Experimentally, unstrained BaMgBiF (LaOAgS-type (1111) tetragonal, P4/nmm) has a band gap of 0.9 eV (powder, diffuse reflectance). With HSE06, we obtain for BaMgBiF (space group P4/nmm, no. 129) ((001)-plane biaxial strain: -1%) a calculated smallest direct gap of 1.532 eV.